DFT results

crystal; space group; system; observed; method; remark; result
FeHfO9RuSr3; P3m1, #156; -; -; HSE06; -; net magnetization 0.3 μ_B/atom
ordered NbCoSi0.5Ge0.5; P-4m2, #115; ε_[001] = -1.2%, uniaxial; -; r²SCAN; -; me* 0.24 mₑ
Cr2CuS4; I4_1/amd, #141; biaxially strained by +2% in the (001) plane; -; GGA-PBEsol; -; "lattice constant a 6.847 Å; length of lattice vector c 9.876 Å; mass per unit volume 4.246 g/cm^3; average nearest-neighbor distance 2.274 Å; min. S–1NN distance 2.244 Å; longest S–X distance (X = first-shell neighbor) 2.371 Å"
Lu2S7Si2; C2/m, #12; -; -; MACE-MPA-0 (machine-learned potential); -; formation energy -1.1 eV atom⁻¹
PtZnPb2O6; R3; -; -; GGA-PBEsol; -; cell volume per atom 13 A^3/atom
CSi13; I-4m2, #119; lattice parameters set to Ge13C values; -; r²SCAN; -; "average nearest-neighbor distance 2.383 Å; average Si-site bond length (4 nearest neighbors) 2.410 Å"
InMn2Ta; P4/mmm, #123; ferromagnetic order; -; WC; -; "density of electronic states g(E) within roughly 0.4 eV on either side of the Fermi level 0.926 states/eV per atom; spin polarization P close to the Fermi level -37.39 %; largest local magnetic moment (spin contribution) 1.392 μB"
Al3FeHf3Pt2; P-62m, #189; -; -; optB88-vdW; -; net magnetization 0.1 μ_B/atom
Al2CoPt3; P4mm, #99; -; -; GGA-PBEsol; -; "mass per unit volume 14.25 g/cm^3; average nearest-neighbor distance 2.533 Å; lattice constant a 2.821 Å; length of lattice vector c 10.22 Å; average Pt-site bond length (8 nearest neighbors) 2.679 Å"
AgAsCa; P-62m, #189; -; -; SCAN; -; ΔE relative to P63mc -28.96 meV per atom
Sr2AsBr; R-3m; on the lattice of Sr2AsCl; -; HSE06; -; "calculated lowest direct bandgap 2.204 eV; reciprocal of the direction-averaged inverse hole effective mass 0.625 mₑ; shear modulus (VRH average) 21.42 GPa; polycrystalline Young's modulus (Hill) 53.76 GPa; elastic stiffness c11 72.17 GPa; elastic stiffness c12 22.51 GPa"
Ni3Ti; Pmmn, #59; -; Ni3Ti (P63/mmc): volume 11.67 Å³/atom (diffraction); r²SCAN; -; cell volume per atom 11 A^3/atom
Cd3S2Te; Cm, #8; biaxially strained by +4.5% in the (001) plane; -; HSE06; -; me* 0.14 mₑ
O3Ru2; Cmcm, #63; -; -; r²SCAN; -; density of electronic states g(E) within roughly 0.2 eV on either side of the Fermi level 0.576 states/eV per atom
Cs2F5NaNbO; I4mm, #107; -; -; SevenNet-0 (machine-learned potential); -; bulk elastic modulus 37 GPa
Au2CoSn; P4/mmm; -; -; GGA-PBEsol; doubtful; "average nearest-neighbor distance 2.691 Å; length of lattice vector c 5.539 Å"